{"formula": "TiRu2PtAl2", "sg": "Cmmm", "xc": "r²SCAN", "remark": "without LO-TO splitting", "highest Γ-point phonon frequency [cm-1]": 349}
{"formula": "CuO", "sg": "P42/mmc", "case": "-2.4% uniaxial strain along [100], other dimensions held", "xc": "r²SCAN", "avg. NN distance rNN [Å]": 1.916, "minimum first-shell distance around Cu [Å]": 1.911, "largest Cu–ligand distance in the first coordination shell [Å]": 1.928}
{"formula": "L12 VPt3", "lab value": "volume 14.59 Å³/atom (diffraction)", "xc": "HISS", "atomic volume [Å³/atom]": 14.8}
{"formula": "Sc6O", "sg": "P-31m", "case": "at 0.5 GPa", "xc": "HSE", "atomic volume [Å³/atom]": 21.0}
{"formula": "MgCdZnO3", "sg": "P3m1", "case": "+0.75% uniaxial strain along [1-100]", "xc": "r²SCAN", "atomic volume [Å³/atom]": 13.3}
{"formula": "marcasite-type ruthenium ditelluride", "lab value": "RuTe2 (phase not stated): band gap 0.25 eV (thermal gap)", "xc": "HSE03", "calculated VBM–CBM gap [eV]": 0.97}
{"formula": "AgNCO", "sg": "Cmcm", "case": "+2% biaxial strain in the (100) plane", "lab value": "unstrained AgNCO (Cmcm): optical gap 4.0 eV (optical)", "xc": "optB88-vdW", "calculated VBM–CBM gap [eV]": 1.88}
{"formula": "B1 barium monoxide", "case": "+1% biaxial strain in the (001) plane", "lab value": "unstrained BaO (Fm-3m): highest zone-centre phonon 146 cm⁻¹ (infrared TO mode)", "xc": "r²SCAN", "remark": "doubtful: two programs disagree under PBEsol; without LO-TO splitting", "highest Γ-point phonon frequency [cm-1]": 128}
{"formula": "SnGe4SiN8", "sg": "R3m", "xc": "GGA-PBEsol", "frequency of the lowest Γ-point optical mode (negative values denote imaginary frequencies) [cm-1]": 117.8, "⟨ε∞⟩": 6.867, "direction-averaged lattice contribution to the thermal conductivity at room temperature [W/mK]": 26.13, "basal-plane (⊥ c) lattice thermal conductivity at room temperature [W/mK]": 25.33, "c-axis phonon thermal conductivity κph at room temperature [W/mK]": 27.73, "lattice thermal conductivity (κxx + κyy + κzz)/3 at room temperature with one isotope per element [W/mK]": 27.27}
{"formula": "In5Ga2N3As4", "sg": "R3m", "xc": "HSE", "remark": "doubtful: it includes the strain energy of another functional's geometry", "heat of formation [eV per atom]": 0.07}
{"formula": "TiNi2B2", "sg": "I4/mmm", "xc": "GGA-PBEsol", "atomic volume [Å³/atom]": 9.3}
{"formula": "SrZrP2O8", "sg": "P-3", "xc": "GGA-PBEsol", "single-crystal elastic constant C13 [GPa]": 32.47, "single-crystal elastic constant C33 [GPa]": 93.85, "single-crystal elastic constant C44 [GPa]": 46.98, "isotropic Poisson ratio (VRH)": 0.255, "polycrystalline longitudinal sound velocity [km/s]": 5.837, "isotropic aggregate VS [km/s]": 3.347}
{"formula": "SnSiGe3O9", "sg": "C2", "xc": "GGA-PBEsol", "static dielectric constant ε0": 19.4}
{"formula": "CsCl-type PdIn", "xc": "r²SCAN", "isotropic Poisson ratio (VRH)": 0.383, "polycrystalline longitudinal sound velocity [km/s]": 4.118, "isotropic aggregate VS [km/s]": 1.792, "Debye temperature (elastic) [K]": 232.1}
{"formula": "In2GaAlAs4", "sg": "P3m1", "case": "on the lattice of In2GaAlP4", "xc": "r²SCAN", "remark": "without LO-TO splitting", "highest Γ-point phonon frequency [cm-1]": 407}
{"formula": "La2Ir", "sg": "P-3m1", "xc": "rev-vdW-DF2", "heat of formation [eV per atom]": -0.57}
{"formula": "chalcopyrite silver gallium telluride", "case": "-0.75% uniaxial strain along [110]", "lab value": "unstrained AgGaTe2 (I-42d): band gap 1.32 eV", "xc": "HSE", "calculated VBM–CBM gap [eV]": 1.20}
{"formula": "Rb2BiSbO4", "sg": "C2", "case": "-1.5% uniaxial strain along [100]", "xc": "vdW-DF-cx", "remark": "doubtful: it relaxed to a cell whose proportions differ from the given one's by over 8%", "calculated VBM–CBM gap [eV]": 1.71}
{"formula": "KGeSb", "sg": "P6_3mc", "xc": "r2SCAN-L", "directional harmonic mean hole mass ⟨1/mh*⟩⁻¹ [mₑ]": 0.314}
{"formula": "ScZrAg4Ga2", "sg": "P-6m2", "xc": "r²SCAN", "phonon-limited basal-plane resistivity at room temperature [μΩ cm]": 24.29, "phonon-limited resistivity along the c axis at room temperature [μΩ cm]": 112.3, "λep": 0.303, "mean free path of electrons at room temperature [nm]": 7.997}
{"formula": "Ba2NF", "sg": "R-3m", "xc": "HSE", "calculated VBM–CBM gap [eV]": 1.91}
{"formula": "Ga3PO7", "sg": "R3m", "xc": "TASK", "calculated lowest direct bandgap [eV]": 5.559}
{"formula": "Sr2Zn3NiSi4N2", "sg": "C222", "xc": "LDA", "remark": "doubtful: it includes the strain energy of another functional's geometry", "excess enthalpy over a mechanical mixture of I4/mmm SrNi2Si2N and I4/mmm SrZn2Si2N [meV per atom]": -18.37}
{"formula": "Cu2GaBS4", "sg": "I-4", "xc": "PET-OMAD-S+D3(BJ) (machine-learned potential)", "incompressibility [GPa]": 108}
{"formula": "Be2Pb2P3Sb", "sg": "C2", "xc": "r²SCAN", "frequency of the lowest Γ-point optical mode (negative values denote imaginary frequencies) [cm-1]": 63.07}
{"formula": "CaZn3Te4", "sg": "P-4m2", "xc": "GGA-PBEsol", "me* [mₑ]": 0.12}
{"formula": "TiRhCu2", "sg": "I4/mmm", "xc": "HSE", "heat of formation [eV per atom]": -0.45}
{"formula": "MgRuGa", "sg": "Pmmm", "xc": "SevenNet-l3i5 (machine-learned potential)", "frequency of the lowest Γ-point optical mode (negative values denote imaginary frequencies) [cm-1]": 82.97}
{"formula": "Rb3KSe2", "sg": "P-4m2", "xc": "LDA", "calculated lowest direct bandgap [eV]": 1.784}
{"formula": "HfTiSe4", "sg": "P2/m", "case": "+1% biaxial strain in the (100) plane", "xc": "HSE06+D3(BJ)", "calculated VBM–CBM gap [eV]": 0.23}
{"formula": "In3NbO4", "sg": "Imm2", "xc": "SCAN+rVV10", "heat of formation [eV per atom]": -1.76}
{"formula": "K2CaCl4", "sg": "C2/m", "case": "+2% biaxial strain in the (010) plane", "xc": "GGA-PBEsol", "frequency of the lowest Γ-point optical mode (negative values denote imaginary frequencies) [cm-1]": 70.70, "⟨ε∞⟩": 2.587, "long-wavelength index of refraction (isotropic average)": 1.609}